Computed values

crystal	symmetry	system	functional	remark	result	measured
PdIrCoTi	Pmmm	-	r²SCAN	-	maximum local magnetic moment 1.83 μB; spontaneous magnetization 0.35 T; spin polarization ratio at the Fermi energy (absolute value) 48 %; magnetic energy difference ΔE = E_other − E_FM (lowest-energy other order) 26 meV per magnetic atom	-
ReNiO4	P2_1/c	-	r²SCAN	-	calculated E_gap 0.00 eV	-
MgVP2O7	C2	-	r2SCAN+U	-	V/N 10.9 Å^3/atom	-
PdTc2Na3As3	P2_1/m	-	r²SCAN	the magnetic order is undecided	magnetic energy difference ΔE = E_other − E_FM (lowest-energy other order) 1 meV per magnetic atom	-
Al8Cu9Y2	R-3m	-	r²SCAN	-	net magnetization 0.00 μB/atom	-
L10 VIr	P4/mmm	-	r²SCAN	-	V/N 13.7 Å^3/atom	volume = 13.79 Å³/atom (diffraction)
Sn2Ti5Si	I4/mcm	double counting: fixed, kelvin: 600	PBEsol+DMFT at 600 K with a fixed double counting, paramagnetic	-	band gap of the paramagnetic state from DMFT 0.0 eV; DMFT mass enhancement 1/Z 1.3; γ per formula unit (DMFT) 17.0 mJ/(mol K²); largest long-time local moment (z component, paramagnetic DMFT) 0.2 μB; largest unscreened (instantaneous) local moment along one axis within DMFT 1.67 μB	-
HgAgSI	P2_12_12_1	-	r2SCAN+D3	-	net magnetization 0.00 μB/atom	-
ThFeI5Br	P1	-	r2SCAN+U+rVV10	-	V/N 37.8 Å^3/atom	-
La2CaO4	R-3m	-	PBE	-	E_form -3.19 eV per atom	-
ThHfO4	P-4m2	-	HSE06	-	E_form -3.68 eV per atom	-
TaHfAlO6	P-31c	-	PBE	-	E_form -3.04 eV per atom	-
CaCoRh2Si2	Cmmm	-	r²SCAN	-	E_form -0.77 eV per atom	-
W2BaLi2O8	P-3	-	r²SCAN	-	net magnetization 0.00 μB/atom	-
LiNaO	C2/m	-	r²SCAN	-	ρ_calc 2.26 g/cm³; decomposition energy ΔE_d (compound minus competing phases) 85 meV per atom; cohesive energy 3.42 eV per atom	-
Na2BeB2O5	C2/c	-	r2SCAN+rVV10	-	E_form -2.59 eV per atom	-
Mn3Tl2Se4	Ibam	-	r²SCAN	-	ρ_calc 6.21 g/cm³; decomposition energy ΔE_d (compound minus competing phases) -23 meV per atom; cohesive energy 3.46 eV per atom	-
Cr2Cs3Cl7F2	Cm	-	r2SCAN+U	-	E_form -2.11 eV per atom	-
KRb3O2	P2_1/m	-	r²SCAN	-	net magnetization 0.00 μB/atom	-
PtLa	Cmcm	-	r²SCAN	-	E_form -1.27 eV per atom	formation enthalpy = -199 kJ/mol (298 K, high temperature calorimetry)
AlEuH5	Immm	-	r²SCAN	-	E_form -0.34 eV per atom	-
Mg2HgF6	R3	-	HSE06	-	E_form -2.90 eV per atom	-
ZnBaAsH	P3m1	-	PBE	-	ρ_calc 5.52 g/cm³; decomposition energy ΔE_d (compound minus competing phases) -101 meV per atom; cohesive energy 2.78 eV per atom	-
Hg3S2	C2	-	HSE06+D3	-	net magnetization 0.00 μB/atom	-